| Crystal | Space group | Case | Method | Volume per atom [Å³ per atom] | experiment |
|---|---|---|---|---|---|
| ceria (CeO2) | Fm-3m | - | LAK | 13.8 | volume = 13.19 Å³/atom (295 K, diffraction) |
| Hf2PtPd | Cmmm | - | optB88-vdW | 18.3 | - |
| Al3BN2P2 | P3m1 | - | r2SCAN | 13.1 | - |
| LaGaSe2 | P21 | under 1 GPa | PBEsol | 23.6 | - |
| In2Al5As6Sb | R3m | - | r2SCAN | 25.2 | - |
| ZnSc2ZrN4 | I-4 | - | r2SCAN | 14.1 | - |
| SnO2 | I-42d | - | PBEsol | 21.9 | SnO2 (P42/mnm): volume = 11.91 Å³/atom (diffraction) |
| YTa2Rh3 | P4/mmm | - | LDA | 16.7 | - |
| Hg3ZnSe2Te2 | Pmm2 | - | Stillinger-Weber (force field) | 29.4 | - |
| YPd2Al3 | P6/mmm | ε_biax = +3% in the (10-10) plane | r2SCAN+SOC | 18.1 | - |
| MgGeO3 | R32 | - | HSE06 | 9.6 | MgGeO3 (C2/c): volume = 10.88 Å³/atom (293 K, diffraction) |
| Mg2HgP2 | P3m1 | - | PET-OMAD-S (machine-learned potential) | 19.5 | - |
| Cd3Zn3S5Te | P3m1 | - | r2SCAN | 23.8 | - |
| Sr2OTe | P4/nmm | - | PBEsol | 26.3 | - |
| SnGe3Si6 | I-4m2 | ε_[110] = -1%, uniaxial | r2SCAN | 22.1 | - |
| Sr5TeSe4 | I4/mmm | at 1 GPa | TM | 31.0 | - |
| AgHg2InSe4 | I-42m | ε_biax = -3% in the (001) plane | SCAN+rVV10 | 27.6 | - |
| YZn2Al | R-3m | - | SCAN | 19.1 | - |
| NbS2 | R-3m | -1.5% biaxial strain in the (0001) plane | HSE06+D3(BJ) | 17.9 | - |
| Y3ScAg6 | Amm2 | - | r2SCAN | 21.6 | - |
| Ta2NbRu | P4/mmm | ε_biax = -1.5% in the (100) plane | PBEsol | 16.1 | - |
| Hf4AlPb | I422 | - | optB88-vdW | 21.7 | - |
| Sn3S2Se4 | P-3m1 | ε_biax = +3% in the (0001) plane | r2SCAN+D3(BJ) | 25.9 | - |
| GeBi2Te4 | R-3m | ε_[0001] = -1.5%, uniaxial | r2SCAN+rVV10 | 32.2 | unstrained GeBi2Te4 (R-3m): volume = 29.61 Å³/atom (diffraction) |